{"compound": "PbSnSSe", "space_group": "R3m", "system": "(11-20) surface, 4.2 Å film", "method": "DFT-PBEsol", "calculated minimum vertical band gap [eV]": 1.447}
{"compound": "SnSi₂N₄", "space_group": "No. 11", "method": "DFT (r2SCAN)", "a-axis lattice constant [Å]": 7.962, "unit cell dimension b [Å]": 3.054, "c-axis length [Å]": 8.095}
{"compound": "In₂Ca", "space_group": "No. 194", "system": "(11-20) face, 4.9 Å thick", "method": "DFT (r2SCAN)", "remark": "doubtful: it includes the strain energy of another functional's geometry", "surface energy σ [J/m2]": 0.84}
{"compound": "M'-type lutetium orthotantalate", "system": "(010) face, 5.4 Å thick", "method": "DFT-PBE", "E_vac − E_VBM [eV]": 7.79}
{"compound": "cuprite (red copper oxide)", "system": "(111) face, 4.9 Å thick", "measured": "ionisation energy 5.62 eV (cuprite, simple cubic, (111) face, 300 K, photoemission with 6 eV laser light)", "method": "vdW-DF-cx", "E_vac − E_VBM [eV]": 5.30}
{"compound": "Sc₂YN₃", "space_group": "No. 63", "system": "(001) face, 11.7 Å thick", "method": "DFT (r2SCAN)", "mean NN distance [Å]": 2.214, "distance between the top and bottom atomic planes of the slab [Å]": 9.470, "shortest interatomic distance [Å]": 2.142}
{"compound": "Hf₂Si₃C₅", "space_group": "No. 8", "system": "tantalum-for-hafnium substitution (site 1 of 2), site fraction 1/6", "method": "LAK", "total spin moment per cell [Bohr magnetons]": 1, "maximum atom-resolved spin moment [Bohr magnetons]": 0.170}
{"compound": "Al₃Cu", "space_group": "No. 164", "system": "(10-10) face, 9.7 Å thick", "method": "DFT-PBEsol", "density of states N(E) averaged over approximately EF ± 0.2 eV [states/eV per atom]": 0.316}